| Compound | Space group | System | measured | Functional | Result |
|---|---|---|---|---|---|
| Co2 Fe5 Ni1 | Cmm2 | -2% [100] uniaxial strain | - | r2SCAN meta-GGA | net magnetic moment μ 2.21 μB per atom |
| Ag6 Ge1 O8 S1 | I4_1/amd | - | a = 7.149, c = 18.063 Å (diffraction) | r2SCAN meta-GGA | a-axis length 6.975 angstrom; c 18.30 angstrom; mass per unit volume 6.564 g/cc; average distance from each atom to its closest neighbor 1.861 angstrom |